Calculated properties

PBE gives Rb3HfSbS2 (Cm) an atomic volume of 36.4 Å^3/atom.
r2SCAN predicts that orthorhombic Na2TlBi (Pmmn) has an atomic volume of 28.2 Å^3/atom.
r2SCAN gives orthorhombic KHgScTe3 (Cmcm) an atomic volume of 32.9 Å^3/atom.
r2SCAN gives In4Nb2O7 (P-3m1) an atomic volume of 22.0 Å^3/atom.
r2SCAN gives hexagonal Na3Au (P63/mcm) an atomic volume of 31.3 Å^3/atom.
r2SCAN+rVV10 predicts that monoclinic In3SeBr3 (P21) has an atomic volume of 34.2 Å^3/atom.
r2SCAN predicts that hexagonal Li4AlB6 (P-6m2) has an atomic volume of 10.9 Å^3/atom.
r2SCAN predicts that NiZrVN2 (I4mm) has an atomic volume of 11.1 Å^3/atom.
r2SCAN+rVV10 predicts that monoclinic BaMgB2O5 (C2) has an atomic volume of 12.8 Å^3/atom.
r2SCAN gives Sr2MgWN4 (I-4) an atomic volume of 16.1 Å^3/atom.
r2SCAN+rVV10 predicts that orthorhombic Bi2O2S (bismuth oxysulphide) (Cmce) has an atomic volume of 17.6 Å^3/atom.
r2SCAN+rVV10 gives Heusler Fe2TiSn (Fm-3m) an atomic volume of 14.2 Å^3/atom. As measured, it has a volume of 13.96 Å³/atom (diffraction).